[HSE06@PBE] aluminium orthophosphate (AlPO4) (P21, monoclinic), -3% (010) biaxial strain: calculated electronic band gap = 7.33 eV; vs experimental value: unstrained AlPO4 (phase not stated): optical gap 8.1 eV
[rev-vdW-DF2] 1T-HfSe2 (P-3m1): calculated electronic band gap = 0.24 eV; vs experimental value: band gap 1.1 eV